{"compound": "Ag", "space_group": "Fm-3m", "system": "(111) surface, 7.2 Å film", "method": "r²SCAN", "remark": "doubtful: it includes the strain energy of another functional's geometry", "surface energy γ [J m-2]": 0.94, "measured": "Ag (Fm-3m): mean surface energy 1.1 J/m² (at the melting point)"}
{"compound": "orthorhombic Hg₅Se₂Te₃", "space_group": "Imm2, #44", "method": "PET-OMat-S (machine-learned potential)", "heat of formation [eV atom⁻¹]": -0.17}
{"compound": "Sc2InGaN4", "space_group": "P4/mmm", "system": "(110) surface, 4.5 Å film", "method": "LDA", "ionization energy [eV]": 4.34}
{"compound": "orthorhombic GaAlNP", "space_group": "Pmm2, #25", "system": "O_P, 25% O", "method": "GGA-PBE", "D(E) averaged from about 0.4 eV below to about 0.4 eV above EF [states/eV per atom]": 0.122}
{"compound": "cubic indium mononitride (InN)", "space_group": "F4̄3m, #216", "system": "(110) facet, 7.1 Å film", "method": "PBE+D3(BJ)", "calculated minimum direct energy gap [eV]": 0.733, "measured": "bulk InN (zincblende, F-43m): band gap 0.61 eV (direct)"}
{"compound": "silver subfluoride (Ag₂F)", "space_group": "P3̄m1, #164", "system": "C_F, 11.1% C", "method": "GGA-PBEsol", "D(E) averaged from about 0.4 eV below to about 0.4 eV above EF [states/eV per atom]": 0.241}
{"compound": "monoclinic TiMoSi₂", "space_group": "P2₁/m, #11", "method": "PET-OMat-S (machine-learned potential)", "remark": "doubtful: it relaxed to a cell whose proportions differ from the given one's by over 8%", "cell volume per atom [Å³ per atom]": 14.5}
{"compound": "monoclinic KNa₂TaNb₂O₉", "space_group": "Pm, #6", "method": "r²SCAN", "cell volume per atom [Å³ per atom]": 12.6}
{"compound": "rhombohedral InSbNi₂O₆", "space_group": "R3, #146", "method": "LDA", "remark": "not the ground state", "highest spin magnetic moment among all atomic sites [μ_B]": 1.535, "measured": "ordered moment 1.89 μB (for Ni, at 1.7 K, by neutron diffraction, on a powder)"}
{"compound": "orthorhombic PdNiSi₂", "space_group": "Pmn2₁, #31", "system": "(100) facet, 6.8 Å film", "method": "GGA-PBEsol", "average nearest-neighbor distance [Å]": 2.282, "film thickness (nucleus to nucleus) [Å]": 4.988, "minimum distance between any two atoms [Å]": 2.210}
{"compound": "rock-salt HfC", "space_group": "Fm-3m", "system": "Y substituting for Hf, 1 in 16", "method": "MACE-MPA-0 (machine-learned potential)", "energy of substitution [eV]": 2.29}
{"compound": "pyrite-type tin(IV) oxide", "system": "Fe_Sn, 1 in 8", "method": "GGA-PBE", "M_tot per cell [μ_B]": 2, "highest spin magnetic moment among all atomic sites [μ_B]": 1.690}
{"compound": "ZrTaSnSe6", "space_group": "P3m1", "system": "neutral Sn-on-Zr antisite, 36-atom cell, from the pure elements", "method": "vdW-DF-cx", "remark": "doubtful: it includes the strain energy of another functional's geometry", "E_f [eV]": 3.74}
{"compound": "YCI", "system": "2D slab", "method": "LDA", "vacuum work function [eV]": 4.50}
{"compound": "AlB2P3", "space_group": "P3m1", "system": "(11-20) surface, 8.5 Å film", "method": "GGA-PBEsol", "calculated minimum direct energy gap [eV]": 0.755}
{"compound": "BiInTe3", "space_group": "C2/m", "method": "PBE+D3(BJ)", "average distance from In to its 6 nearest neighbors [Å]": 3.064}
{"compound": "Mo₂Se₂TeS", "system": "Ta_Mo (next to 2 Mo, 2 S, 3 Se and 1 Te) in a sheet, 1 in 12", "method": "GGA-PBE", "unit cell dimension a [Å]": 6.578, "unit-cell parameter b [Å]": 6.858, "distance between the outermost atomic planes [Å]": 3.817, "mean dopant–neighbour distance over the 8 closest atoms [Å]": 2.685, "ΔA_atom/A_atom [%]": -0.022}
{"compound": "orthorhombic Ti₂CrN₃", "space_group": "Immm, #71", "method": "PET-OMat-S (machine-learned potential)", "cell volume per atom [Å³ per atom]": 9.3}
{"compound": "tetragonal Li₂Sn₅", "space_group": "P4/mbm, #127", "system": "In_Li, 1 in 8", "method": "GGA-PBEsol", "remark": "doubtful", "D(E) averaged from about 0.4 eV below to about 0.4 eV above EF [states/eV per atom]": 0.379}
{"compound": "ScIn2AlN4", "space_group": "P2/m", "method": "MACE-MPA-0 (machine-learned potential)", "arithmetic mean of the Voigt and Reuss shear moduli [GPa]": 106.4, "Hill-averaged Young's modulus [GPa]": 269.2, "VRH Poisson's ratio": 0.265, "longitudinal wave velocity of the polycrystalline aggregate [km/s]": 7.188, "speed of sound (shear waves, polycrystal) [km/s]": 4.065, "elastic-constant Debye temperature TD [K]": 595.9}
{"compound": "VCrBr₃Cl₃", "system": "2D slab", "method": "GGA-PBE", "remark": "doubtful: it includes the strain energy of another functional's geometry", "heat of formation [eV atom⁻¹]": -1.09}
{"compound": "tetragonal Rb₄HCl₃", "space_group": "P4/mmm, #123", "system": "(110) facet, 12.9 Å film", "method": "PBE0@PBE", "calculated bandgap energy [eV]": 4.54}
{"compound": "rhombohedral Hf₂CN", "space_group": "R3̄m, #166", "system": "neutral C_N, 28-atom cell, from the pure elements", "method": "PET-OMat-S (machine-learned potential)", "E_f [eV]": 1.55}
{"compound": "AlB2-type CaGa₂", "space_group": "P6/mmm, #191", "system": "(112̄0) facet, 8.6 Å film", "method": "r²SCAN", "vacuum work function [eV]": 4.04}
{"compound": "monoclinic Ti₂SiGe", "space_group": "C2/m, #12", "system": "(100) facet, 6.6 Å film", "method": "WC", "vacuum work function [eV]": 3.66}
{"compound": "TaTiNb2O8", "space_group": "Pmmm", "method": "MACE-MPA-0 (machine-learned potential)", "remark": "doubtful: the cell and its end members may not have kept one structure", "mixing energy relative to TaNb₃O₈ and TaTi₃O₈ in the Pmmm structure [meV/atom]": 10.35}
{"compound": "rhombohedral dibismuth triselenide", "system": "2D slab, 3 layers", "method": "LDA", "ionization energy [eV]": 5.61}
{"compound": "InAlAsP", "space_group": "Pmn21", "method": "LDA", "heat of formation [eV atom⁻¹]": -0.37}
{"compound": "trigonal In₃GaS₄", "space_group": "P3m1, #156", "system": "Pb_In (site 3 of 3), 1 in 12", "method": "LDA", "remark": "doubtful: it includes the strain energy of another functional's geometry", "energy of substitution [eV]": 1.55}
{"compound": "Sn₂Ge₂Se₅S₃", "system": "2D slab", "method": "PBE+D3(BJ)", "remark": "doubtful: it includes the strain energy of another functional's geometry", "mixing enthalpy ΔH_mix with respect to SnGeSe₄ and SnGeS₄ in the same 2D structure [meV/atom]": 0.168}
{"compound": "rhombohedral GeBi₂Te₄", "space_group": "R3̄m, #166", "system": "Sn_Bi, 1 in 8", "method": "rev-vdW-DF2", "calculated largest gap near EF [eV]": 0.355, "calculated energy of the lowest unoccupied state relative to the highest occupied state [eV]": 0.000, "measured": "undoped GeBi2Te4 (trigonal, R-3m): band gap 0.19 eV"}
{"compound": "zincblende gallium monoarsenide", "system": "(110) facet, 8.1 Å film", "method": "GGA-PBE", "ionization energy [eV]": 4.98, "measured": "ionisation energy 5.5 eV (zinc blende, single crystal, (110) face, cleaved in UHV)"}